Calculated properties

* trigonal CsNO2 (cesium nitrite) (P3121): TPSS calculated band-gap energy 2.62 eV
* tetragonal AGS, -0.8% isotropic strain within the (100) plane: SG4 calculated band-gap energy 1.04 eV; vs experiment: unstrained AgGaS2 (chalcopyrite, I-42d): band gap 2.69 eV (300 K, direct)
* triclinic Al1 C4 Hf1 Ta2 (P-1): r2SCAN meta-GGA calculated band-gap energy 0.00 eV
* tetragonal Co4 Mo1 Nb5 (P4/mmm), (001)-plane biaxial strain: -1.5%, cell clamped out of plane: DFT (PBEsol) calculated band-gap energy 0.00 eV
* Pd7Ge (Fm-3m), +2.4% biaxial strain in the (001) plane: DFT (PBEsol) calculated band-gap energy 0.00 eV
* IrAl3 (P63/mmc): HSE06 hybrid DFT calculated band-gap energy 0.00 eV
* cubic Ag3PO4 (silver(I) phosphate) (P-43m): PBEsol+D3(BJ) calculated band-gap energy 0.00 eV
* monoclinic Cl4 H2 Si2 (P21/c), at p = 4 GPa: HSE06 hybrid DFT calculated band-gap energy 5.47 eV
* orthorhombic C2H6Cl5TaTe (Cmc21): RS-DDH calculated band-gap energy 3.78 eV
* tetragonal Mg1 S1 Se4 Zn4 (I-4m2), in the unit cell of CdZn4SSe4: HSE06 hybrid DFT calculated band-gap energy 2.76 eV
* hexagonal lithium peroxide (P63/mmc): SCAN calculated band-gap energy 3.04 eV; vs experiment: optical gap 3.0 eV (powder, 295 K, UV/Vis diffuse reflectance)
* rhombohedral Ba2 O6 Se1 Zn1 (R-3m), in the unit cell of Ba2ZnTeO6: HSE06 hybrid DFT calculated band-gap energy 2.58 eV